First-principles data

NiPSc2 (space group No. 38)
functional: r2SCAN
resistivity at 300 K of a square wire 8 nm wide in r2SCAN, with any correction for spin-orbit coupling: 33.4 μΩ cm
Drude lifetime of the electrons at 300 K in r2SCAN, with any correction for spin-orbit coupling: 11.4 fs
phonon-limited resistivity at 77 K by Ziman's formula in r2SCAN, with any correction for spin-orbit coupling: 6.60 μΩ cm
plasma energy in r2SCAN, with any correction for spin-orbit coupling: 3.00 eV
rise of the phonon-limited resistivity with temperature at 300 K in r2SCAN, with any correction for spin-orbit coupling: 0.372 % per K
ratio of the highest to the lowest resistivity by direction in r2SCAN, with any correction for spin-orbit coupling: 3.47

BC4CuN4 (space group No. 215)
functional: r2SCAN
electronic permittivity by r2SCAN: 3.12

ε-Ti2N (space group P42/mnm)
functional: r2SCAN
volume: 12.3 Å³ per atom
experiment: volume = 12.37 Å³/atom (diffraction)

perovskite GaHoO3, (120) face
functional: r2SCAN+rVV10
surface energy: 1.87 J/m²

BiF4Tl (space group No. 11), (10-1) face
functional: r2SCAN
surface energy: 0.23 J/m²

LaTa3O9 (space group Pnma)
functional: r2SCANh
calculated band gap: 4.15 eV
experiment: LaTa3O9 (perovskite): band gap = 3.87 eV

F3Mg3N (space group No. 221)
functional: r2SCAN
density: 3.21 g/cm³
energy above competing phases: -15 meV/atom
cohesive energy: 4.61 eV/atom
experiment: density = 3.18 g/cm³ (cubic, X-ray density, powder X-ray diffraction)

CrMgO10Si4 (space group No. 130)
functional: r2SCAN+U
volume: 12.1 Å³ per atom

AsHf2Te2 (space group No. 166)
functional: PBEsol
shear modulus: 28 GPa
Young's modulus: 69 GPa

Li2CdGeO4 (space group Pmn21)
functional: r2SCAN+rVV10
density: 4.77 g/cm³
energy above competing phases: -2 meV/atom
cohesive energy: 4.47 eV/atom

InTi6Zn5 (space group No. 71)
functional: r2SCAN
density: 6.29 g/cm³
energy above competing phases: 9 meV/atom
cohesive energy: 3.42 eV/atom
states at Fermi level: 0.45 per eV per atom

Cu2MoO4 (space group Fddd), (113) surface
functional: r2SCAN+U
remark: perhaps lowered by a distortion
surface energy: 0.23 J/m²

orthorhombic SiAs2 (space group Pbam)
functional: r2SCAN+rVV10
formation energy: -0.10 eV per atom
experiment: formation enthalpy = -11.1 kJ/mol (298 K, direct synthesis drop calorimetry)

Sn5O6 (space group P21/c)
functional: r2SCAN+rVV10
volume: 17.2 Å³ per atom

AsBa2CdP (space group No. 36), (021) face
functional: r2SCAN
surface energy: 0.63 J/m²

CaHgO2 (space group No. 166), temperature: 300, bands: hse06, carriers: electrons, doping: 19
functional: phonons at Γ and the response to a field (r2SCAN+rVV10)
static permittivity, as AMSET was given it: 7.2
polar phonon's effective energy: 55 meV

Al2CS (space group No. 164)
functional: r2SCAN+rVV10
volume: 15.4 Å³ per atom

CSeY2 (space group No. 166)
functional: Boltzmann equation in r2SCAN
remark: without scattering by electrons
ratio of the best direction's lattice thermal conductivity to the worst's at 300 K by the Boltzmann equation in r2SCAN: 1.03
lattice thermal conductivity in its worst direction at 300 K by the Boltzmann equation in r2SCAN: 9.49 W/(m K)
mean lattice thermal conductivity at 300 K by the Boltzmann equation in r2SCAN: 9.59 W/(m K)

CaLiN (space group No. 62)
functional: HSE06
calculated least direct gap: 2.40 eV

Pd13Te2 (space group No. 2), (221) face
functional: r2SCAN
surface energy: 1.22 J/m²

Co10Mo2Y (space group No. 71)
functional: r2SCAN
volume: 12.7 Å³ per atom

GaGe2Na6 (space group No. 166), (01-15) face
functional: r2SCAN+rVV10
surface energy: 0.42 J/m²

In5Se8 (space group No. 216)
functional: r2SCAN+rVV10
width of the hyperbolic range of photon energy: 0.00 eV
chroma C*: 5
lightness L*: 55
redness a*: 0.00
yellowness b*: -5
least plasma energy over polarisations: 1.49 eV

As6Ba2Cu7O24 (space group No. 2)
functional: r2SCAN+U
volume: 12.9 Å³ per atom
experiment: volume = 12.82 Å³/atom (diffraction)